Simulation summary

According to r2SCANh, Na2Pb3S4 (space group C2/c) has an enthalpy of formation of -0.81 eV per atom.

According to r2SCAN, InAl2P3 (space group Imm2) has an enthalpy of formation of -0.62 eV per atom.

As measured, YN (cubic, Fm-3m) has a formation enthalpy of -299.2 kJ/mol, or -1.551 eV/atom (298 K). At the r2SCAN+rVV10 level, YN (yttrium mononitride) (space group P6_3/mmc) shows an enthalpy of formation of -1.91 eV per atom.

In experiments on CaSi2O5 (P-1), the formation enthalpy is -2483 kJ/mol (by high-temperature oxide melt calorimetry). According to r2SCAN, CaSi2O5 (space group P-1) has an enthalpy of formation of -3.12 eV per atom.

According to r2SCAN, MgZr5N6 (space group C2/m) has an enthalpy of formation of -1.85 eV per atom.

At the r2SCAN+rVV10 level, Cs2K4Zn2O5 (space group P4_2/mnm) (nonmagnetic calculation) shows an enthalpy of formation of -1.47 eV per atom.

According to r2SCAN, Sc3NiC4 (space group Immm) has an enthalpy of formation of -0.54 eV per atom.

As measured, CaMoO3 (Pnma) has a formation enthalpy of -1238 kJ/mol. At the PBEsol level, CaMoO3 (space group Pnma) shows an enthalpy of formation of -2.46 eV per atom.

According to r2SCAN, NaBeAsO4 (space group R3) has an enthalpy of formation of -2.04 eV per atom.

According to r2SCAN, Dy2FeSi2 (space group C2/m) has an enthalpy of formation of -0.71 eV per atom.

At the r2SCAN+rVV10 level, Zr3Te2S4 (space group P3m1) shows an enthalpy of formation of -1.54 eV per atom.

According to r2SCAN, MnAu (space group P4/mmm) has an enthalpy of formation of -0.34 eV per atom.

According to r2SCAN+U, CuHfF6 (space group C2/m) has an enthalpy of formation of -3.23 eV per atom.

According to r2SCAN+U+rVV10, Cu3SiO4 (space group I-42m) has an enthalpy of formation of -1.48 eV per atom.

According to r2SCAN, Ti4SiC2 (space group Cmcm) has an enthalpy of formation of -0.88 eV per atom.

At the r2SCAN level, BiCu3O6 (space group Cmmm) shows an enthalpy of formation of -0.72 eV per atom.